First-principles data

| Crystal | Symmetry | System | Theory | Remark | Result | measured |
|---|---|---|---|---|---|---|
| CaBiS₂F | P4/nmm | - | PBE+D3(BJ) | without LO-TO splitting | ω_max(Γ) 386 cm^-1 | - |
| baddeleyite (zirconium dioxide) | - | +1.6% (010) biaxial strain, out-of-plane dimension fixed | DFT-PBEsol | - | energy relative to the unstrained structure 6.921 meV/atom; direction-averaged in-plane stress σip (positive for tension) 6.164 GPa | - |
| HfZrO4 | P-4m2 | +2% uniaxial strain along [100], other dimensions held | DFT-PBE | - | mean nearest-neighbour (NN) spacing 2.082 Å; minimum first-shell distance around Zr 2.074 Å; first-shell Zr bond distance (max.) 2.097 Å | - |
| WMoFeB₂ | Cmmm | - | SevenNet-l3i5 (machine-learned potential) | - | lowest q = 0 optical phonon frequency ν_opt (minus sign if imaginary) 105.8 cm^-1 | - |
| WMoS₂Te₂ | P6̄m2 | -3% uniaxial deformation along [11̄00] | rVV10 | - | volume 21.9 Å³ per atom | - |
| iron platinum | Pm3̄m | - | MACE-MPA-0 (machine-learned potential) | not the ground state; without LO-TO splitting | ω_max(Γ) 154 cm^-1 | - |
| MgCdSn₂O₆ | R3 | at 5 gigapascals | HSE06@PBE | - | calculated Eg^dir 3.607 eV | - |
| Hf₃NbSe₈ | Pm3̄m | at 4.5 gigapascals | DFT-PBE | - | density of states within about 0.4 eV of the Fermi energy 0.601 states/eV per atom | - |
| KScZr2O6 | Amm2 | - | DFT (r2SCAN) | - | calculated E_gap 3.94 eV | - |
| cubic perovskite lead metastannate | - | at 4 gigapascals | vdW-DF | - | calculated E_gap 0.44 eV | PbSnO3 (Fd-3m) at ambient pressure: band gap = 2.8 eV (powder, UV-vis diffuse reflectance) |
| RhO2 | Fm-3m | - | DFT-PBE | - | E_form -0.49 eV per atom | RhO2 (P42/mnm): formation enthalpy = -245 kJ/mol, or -0.846 eV per atom (extrapolated from measurements at 850 to 1,050 K, at 298 K, from a solid-state electrochemical cell's emf) |
| tetragonal tungsten(VI) oxide | P4/ncc | at 2 gigapascals | PET-OMat-S (machine-learned potential) | without LO-TO splitting | ω_max(Γ) 1023 cm^-1 | - |
| ScHfCu₂ | P4/mmm | -0.5% uniaxial deformation along [100] | DFT-PBEsol | - | lowest q = 0 optical phonon frequency ν_opt (minus sign if imaginary) 108.3 cm^-1 | - |
| WTiS₂Te₂ | P6̄m2 | - | PBE+D3(BJ) | - | density of states within about 0.2 eV of the Fermi energy 0.571 states/eV per atom; spin polarisation in the vicinity of the Fermi level 26.62 %; maximum site-projected spin moment 0.213 μB | - |
| Ba₂BiTaO₆ | Amm2 | - | DFT-PBE | - | a 8.395 Å; length of lattice vector b 6.402 Å; c-axis lattice parameter 6.534 Å; crystallographic density Dx 7.193 g/cm³; mean nearest-neighbour (NN) spacing 2.170 Å | - |
| NaMg14Nb | P-6m2 | +1.5% biaxial strain in the (11-20) plane | PET-OMAD-S (machine-learned potential) | - | volume 22.5 Å³ per atom | - |